DFT results

* orthorhombic Li2AuTaSe2S2 [Fmm2, no. 42], on the lattice of Li2AgTaSe2S2: HSE calculated band gap 1.3 eV
* RbMnSe2 [I-4m2]: SCAN density of states within about 0.2 eV of the Fermi level 0.435 states/eV per atom, mean Fermi velocity 3.437 10⁵ m/s, spin polarisation near the Fermi level 100 %, largest spin moment on one atom 3.948 μB
* tetragonal ZrTiZnGa [I-4m2, no. 119], -2.4% biaxial strain in the (001) plane: r²SCAN volume 17 Å³/atom
* tetragonal NbW4Mo5 [P4/mmm, no. 123]: r2SCAN-L (remark: doubtful) density of states within about 0.2 eV of the Fermi level 0.607 states/eV per atom
* SnSi3O8 [C2], +1.5% biaxial strain in the (001) plane: GGA-PBEsol calculated smallest direct gap 3.538 eV
* trigonal Hg2ZnSb2 [P3m1, no. 156], -0.5% biaxial strain in the (0001) plane: LAK density of states within about 0.2 eV of the Fermi level 0.404 states/eV per atom
* trigonal AcFeO6Cl [P312, no. 149]: SevenNet-0 (machine-learned potential) volume 13 Å³/atom
* rhombohedral MnNbO3 [R-3c, no. 167]: r²SCAN density of states within about 0.2 eV of the Fermi level 0.252 states/eV per atom, spin polarisation near the Fermi level -98.86 %, largest spin moment on one atom 4.425 μB
* Na2PtS2 [Immm]: GGA-PBEsol static dielectric constant 14
* tetragonal AgZrP2 [P4/nmm, no. 129]: HSE (remark: doubtful: it includes the strain energy of another functional's geometry) formation energy -0.7 eV/atom
* triclinic Pd2Cu13 [P-1, no. 2], +3% biaxial strain in the (001) plane: HISS calculated band gap 0.0 eV
* tetragonal Mo4CrMn3 [P4/mmm, no. 123]: r²SCAN (remark: doubtful) density of states within about 0.2 eV of the Fermi level 0.848 states/eV per atom, spin polarisation near the Fermi level 39.94 %, largest spin moment on one atom 2.765 μB
* monoclinic MgZnO2 [Cm, no. 8]: PBE0@PBE calculated smallest direct gap 4.390 eV [experiment: MgZnO2 (alloy, P63mc): band gap 4.5 eV (film)]
* zincblende cadmium oxide: SevenNet-l3i5 (machine-learned potential) volume 17 Å³/atom [experiment: CdO (Fm-3m): volume 12.94 Å³/atom (diffraction)]
* Be2Sn2P3As [C2]: DD-PBE0 calculated band gap 1.3 eV
* Mg2Pb3S3Se2 [Imm2], +1% biaxial strain in the (001) plane: vdW-DF2 calculated smallest direct gap 0.980 eV
* monoclinic Be2Ge2P3As [C2, no. 5]: PET-MAD-S 1.6 (machine-learned potential) lowest optical phonon at the zone centre (negative if imaginary) 130.2 cm⁻¹
* orthorhombic MoTiSe4 [Cmmm, no. 65]: LDA formation energy -0.6 eV/atom
* monoclinic Cs4MgCdPb2 [C2/m, no. 12]: r²SCAN volume 48 Å³/atom
* trigonal Mo3CrAl2C2 [P3m1, no. 156]: GGA-PBEsol volume 13 Å³/atom
* β-beryllium oxide, -3% uniaxial strain along [100]: GGA-PBEsol energy relative to the unstrained cell 5.557 meV/atom, uniaxial stress, positive in tension -7.244 GPa
* BaLaPd2P2 [P-3m1], -1.2% biaxial strain in the (0001) plane: r²SCAN volume 22 Å³/atom
* Hf2VS5Te [P3m1], on the lattice of Hf2TaS5Te: rVV10 magnetic moment 0.1 μB/atom
* trigonal Nb5Mo [P-3m1, no. 164]: MACE-MPA-0 (machine-learned potential) lowest optical phonon at the zone centre (negative if imaginary) 139.4 cm⁻¹